At the r2SCAN meta-GGA level, MgMn₆Sn₅Ge [P6mm, #183] shows an atomic volume of 18.7 Å³ per atom.
According to DFT (PBEsol), PdSeS [P2₁2₁2₁, #19] has an atomic volume of 19.8 Å³ per atom.
At the DFT (PBE) level, LaAlRu [Imma] shows an atomic volume of 20.2 Å³ per atom.
At the PET-OMat-S (machine-learned potential) level, hcp zinc shows an atomic volume of 15.1 Å³ per atom. Experimentally, Zn (P63/mmc) has a volume of 15.21 Å³/atom (diffraction).
At the DFT (PBEsol) level, PbSnSe2 [R-3m] shows an atomic volume of 27.4 Å³ per atom.
According to PET-MAD-S 1.6 (machine-learned potential), HfPdBi [I4mm, #107] has an atomic volume of 22.0 Å³ per atom.
At the CHGNet 0.3.0 (machine-learned potential) level, D019 Mg₀.₇₅Cd₀.₂₅ shows an atomic volume of 22.0 Å³ per atom.
At the Stillinger-Weber (force field) level, Hg2Zn3S5 [R3m] shows an atomic volume of 21.8 Å³ per atom.
According to rigid-ion Morse (force field), pyrite-type tin dioxide has an atomic volume of 11.1 Å³ per atom. In the lab, SnO2 (P42/mnm) shows a volume of 11.91 Å³/atom (diffraction).
According to MACE-MPA-0 (machine-learned potential), Mg₂ZnO₃ [C2/m, #12] has an atomic volume of 9.8 Å³ per atom.
At the r2SCAN meta-GGA level, Ta₃MoWC₅ [Imm2, #44] shows an atomic volume of 10.8 Å³ per atom.
At the r2SCAN meta-GGA level, monoclinic barium bismuthate [C2/m, #12] shows an atomic volume of 16.6 Å³ per atom. Measurements on it find a volume of 16.51 Å³/atom (diffraction).